Calculated properties

Compound	Symmetry	Case	Method	Computed band gap [eV]	observed
α-CF4	C2/c	at 1.5 GPa	r²SCAN-L	9.99	-
lithium aluminum selenide	I4̄2d	-	HSEsol	3.80	LiAlSe2 (Pna21): band gap = 3.6 eV (powder, optical band gap)